[hybrid DFT (HSE06)] ZrTiO4 (Pmmm), +2% uniaxial strain along [001]: calculated energy gap = 3.32 eV; vs experiment: unstrained ZrTiO4 (alloy, Pbcn): band gap = 3.65 eV (diffuse reflectance at room temperature)
[DFT (PBEsol)] SrPbTi2O6 (I4mm), on the lattice of BaSrTi2O6: calculated smallest valence-to-conduction band gap at the same k-point = 2.041 eV
[DFT (PBEsol)] Sr3ZrTiRuO9 (P3m1): lattice parameter along the a axis = 5.610 Å, lattice constant c = 6.890 Å, crystallographic density Dx = 5.721 g cm⁻³, avg. NN distance rNN = 2.118 Å, shortest Ru–neighbor distance in the first coordination shell = 1.947 Å, longest center-to-vertex distance in the Ru coordination polyhedron = 1.971 Å
[DFT (PBEsol)] wurtzite InN (P63mc), -0.75% biaxial strain in the (11-20) plane: lattice strain Δd/d0 of the (11-20) planes = 0.706 %
[DFT (PBE)] ordered Cd0.5Zn0.5Te (P3m1): lowest q = 0 optical phonon frequency ν_opt (minus sign if imaginary) = 33.78 cm^-1
[MACE-MPA-0 (machine-learned potential)] defect chalcopyrite CdIn2Te4 (I-4): volume per atom = 37.1 Å³/atom; vs experiment: volume = 34.10 Å³/atom (diffraction)
[PET-OMAD-S (machine-learned potential)] TaNbSi (P3m1): bulk modulus B0 = 167 GPa
[DFT (PBEsol)] CaCdHg6S8 (P-42m), at 4 GPa: harmonic mean of the directional hole effective masses = 0.183 m0